{"compound": "AlBNP", "space_group": "P-6m2", "system": "-1% biaxial strain in the (0001) plane", "method": "PBE+D3(BJ)", "cell volume per atom [Å³/atom]": 14}
{"compound": "HfW₃S₈", "space_group": "P6̄m2", "system": "-2% isotropic strain within the (0001) plane", "method": "GFN1-xTB (tight binding)", "cell volume per atom [Å³/atom]": 18}
{"compound": "AlIn₂Cu₃O₆", "space_group": "C2/m", "system": "+4.5% [001] uniaxial strain", "method": "DFT (PBE)", "cell volume per atom [Å³/atom]": 13}
{"compound": "S", "space_group": "P3₁21", "method": "PBE+D3(BJ)", "cell volume per atom [Å³/atom]": 24, "expt.": "S (Fddd): volume = 25.78 Å³/atom (diffraction)"}
{"compound": "Cr₃P", "space_group": "I4̄2m", "method": "r2SCAN meta-GGA", "cell volume per atom [Å³/atom]": 11}
{"compound": "PbRuSr₂O₆", "space_group": "P4/mmm", "method": "DFT (PBEsol)", "cell volume per atom [Å³/atom]": 14}
{"compound": "NbTaNa₂O₆", "space_group": "R3", "system": "+1% [0001] uniaxial strain", "method": "DFT (PBE)", "cell volume per atom [Å³/atom]": 12}
{"compound": "SnRb₄O₄", "space_group": "P1̄", "system": "+2% [100] uniaxial strain", "method": "MACE-MPA-0 (machine-learned potential)", "cell volume per atom [Å³/atom]": 24, "expt.": "unstrained SnRb4O4 (P-1): volume = 22.45 Å³/atom (293 K, diffraction)"}